| crystal | space group | case | method | result | measured |
|---|---|---|---|---|---|
| LiMoO$_4$Rb | R3c | - | r²SCAN | density 3.19 g/cm³; energy above competing phases 7 meV/atom; cohesive energy 5.06 eV/atom | - |
| chalcopyrite As$_2$GeZn | I-42d | - | HSE06 | computed band gap 1.1 eV | band gap = 1.15 eV (chalcopyrite, 300 K) |
| IrSbS | Pca21 | - | r²SCAN | volume 19 Å³/atom | volume = 18.23 Å³/atom (diffraction) |
| SrCr2O4 | Cmcm | - | r2SCAN+U | energy of formation -2.6 eV/atom | - |
| CsF$_6$V | Cmc2$_1$ | - | HSE06 | computed band gap 5.2 eV | - |
| Ag$_2$Ba$_3$C$_6$S$_4$ | R-3m | - | r2SCAN+rVV10 | net moment 0.0 μB/atom | - |
| Sc2CoGa8 | P4/mmm | - | r²SCAN | energy of formation -0.5 eV/atom | - |
| Cu$_2$MnSiTe$_4$ | I-42m | transition: Néel | r2SCAN linear response | Curie-Weiss temperature by linear response -33 K | - |
| LaTiGe | P4/nmm | - | r2SCAN+rVV10 | density 6.11 g/cm³; energy above competing phases 14 meV/atom; cohesive energy 5.13 eV/atom; states at Fermi level 0.85 per eV per atom | - |
| Fe$_4$MnSi$_2$V | I4$_1$/amd | - | PBE | density 7.28 g/cm³; energy above competing phases 10 meV/atom; cohesive energy 5.18 eV/atom; states at Fermi level 0.94 per eV per atom | - |
| ScAuSn | P63mc | - | r²SCAN | net moment 0.0 μB/atom | - |
| EuF$_6$Si | P-31c | - | r²SCAN | energy of formation -3.7 eV/atom | - |
| GeO$_{12}$Te$_3$Tm$_2$ | P1 | no spin | r2SCAN+rVV10 | volume 14 Å³/atom | - |
| jadeite-type AlGe$_2$NaO$_6$ | C2/c | - | HSE06 | computed band gap 5.4 eV | - |
| C$_3$Re$_2$W$_2$ | R-3m | - | r²SCAN | shear modulus 260 GPa; Young's modulus 644 GPa | - |
| Cr$_2$MgTe$_4$ | Fd-3m | - | PBE | computed band gap 0.3 eV | - |
| F$_6$Hg$_3$MnS$_2$ | P-3m1 | - | r2SCAN+rVV10 fit to orders | magnon bandwidth by the fit to orders 1 meV; Curie-Weiss temperature by the fit to orders -1 K; magnon speed by the fit to orders 0.3 km/s | - |
| CuLiTe | F-43m | - | r²SCAN | energy of formation -0.6 eV/atom | - |
| Br$_4$PtRb$_2$ | P4/mmm | - | r2SCAN+rVV10 | density 4.55 g/cm³; energy above competing phases 46 meV/atom; cohesive energy 3.24 eV/atom | - |
| HIOSr | Pnma | - | r2SCAN+rVV10 | net moment 0.0 μB/atom | - |
| BaF$_4$Ni | Cmc2$_1$ | - | r2SCAN+U fit to orders, Monte Carlo | Néel temperature by the fit to orders 48 K | Néel temperature = 70 K |
| B$_3$O$_4$S$_3$Si$_2$ | C2/m | - | r2SCAN+rVV10 | net moment 0.0 μB/atom | - |
| Cl$_4$Cu$_2$Zn | I-4 | - | HSE06 | computed band gap 3.2 eV | - |
| NdTl | I4$_1$/amd | - | PBE | density 9.66 g/cm³; energy above competing phases 74 meV/atom; states at Fermi level 1.17 per eV per atom | - |